First-principles data

With revTPSS, we obtain for the (110) surface of SrBaF2Cl2 [Imma] (4.3 Å film) an E_vac − E_CBM of 1.62 eV.
With PBE+D3(BJ), we obtain for a freestanding sheet of 2H-PbI2 (1 layer) an IP of 6.32 eV.
Calculations on the (100) surface of Ni2CoSi6 [Immm] (7.6 Å film) with r2SCAN meta-GGA (remark: doubtful) yield a density of states N(E) averaged over approximately E_F ± 0.2 eV of 0.248 states/eV per atom.
Calculations on the (010) surface of GaAl5P2As4 [Cm] (12.0 Å film) with HSE06@PBE yield a theoretical VBM–CBM gap of 1.73 eV.
With DFT-LDA, we obtain for In2Al2PAs3 [Amm2] a cell volume per atom of 24.1 A^3/atom.
With RPBE, we obtain for the (010) surface of orthorhombic CaH2 (7.1 Å film) an IP of 4.30 eV.
With DFT (PBE), we obtain for TiAl2 [Cmmm] a lattice parameter a of 3.934 Å, a lattice constant b of 12.15 Å, a c-axis length of 4.006 Å, a density of 3.531 g/cc, an average nearest-neighbour interatomic distance of 2.732 Å and a shortest interatomic distance d_min of 2.717 Å. Experiment gives it a = 3.959, b = 12.094 Å (diffraction, on the paper's own axes). Experiment gives TiAl2 (I41/amd) a density of 3.512 g/cm³ (X-ray density).
With DFT (PBEsol), we obtain for In6P3SbAs2 [P31m] (remark: doubtful: the k-mesh, or the interpolation on it, may be too coarse) an elastic Debye temperature θ_D of 234.6 K.
With rev-vdW-DF2, we obtain for SnO [Pmmn] (under -1.6% of biaxial strain in the (100) plane) (remark: doubtful) a density of states N(E) averaged over approximately E_F ± 0.4 eV of 0.039 states/eV per atom.
With PBEsol+D3(BJ), we obtain for a (100) surface slab of Au3K2 (about 7 Å thick, with Ag for the outermost Au) (remark: doubtful) a density of states N(E) averaged over approximately E_F ± 0.2 eV of 0.306 states/eV per atom.
With DFT (PBEsol), we obtain for the (010) surface of SnCuAg2 [Pm] (16.0 Å film) a surface energy per unit area of 0.83 J/m2.
Calculations on rocksalt YN with HSE06 hybrid DFT yield a theoretical VBM–CBM gap of 1.11 eV. In experiments on YN (Fm-3m), the band gap is 1.5 eV.